Crystal  Symmetry  System  Method  Remark  Computed smallest valence-to-conduction band gap at the same k-point [eV]  measured
tetragonal MgH$_{2}$  -  -  rev-vdW-DF2  -  4.658  -
rock-salt LiCl  Fm$\bar{3}$m  -  TPSS  -  6.655  band gap 9.5 eV (NaCl structure, approximate value)
zinc-blende BeS  -  +2.4% strain applied along the [111] axis  DFT-HSE06  -  6.440  -
BaPb2P2  P-3m1  -  DFT-r2SCAN  -  0.617  -
AlBP$_{2}$  R3m  +0.8% strain applied along the [0001] axis  DFT-PBEsol  -  1.478  -
zinc-blende ZnS  F$\bar{4}$3m  under 1.5 GPa  PW91  -  2.270  ZnS (zincblende, F-43m) at ambient pressure: band gap 3.68 eV (300 K)
NaNCO  R3m  -  AM05  -  4.775  -
calcite-type MgCO$_{3}$  -  +1% (0001) biaxial strain  HSE06@PBE  -  7.674  -
potassium tantalum oxide (KTaO$_{3}$)  Pm$\bar{3}$m  +2% equibiaxial strain in (001), other strain components zero  GW (G0W0 from PBE)  -  3.926  unstrained KTaO3 (Pm-3m): smallest direct gap 4.35 eV (single crystal, spectroscopic ellipsometry)
zinc-blende ZnSe  -  -  DFT-PBEsol  -  1.241  band gap 2.7 eV (bulk)
gallium aluminum phosphide (GaAl$_{2}$P$_{3}$)  I$\bar{4}$m2  -  GW (G0W0 from PBE)  doubtful: the k-mesh, or the interpolation on it, may be too coarse  2.595  -
TiSi$_{3}$C$_{4}$  P$\bar{4}$m2  -  GFN1-xTB (tight binding)  -  0.918  -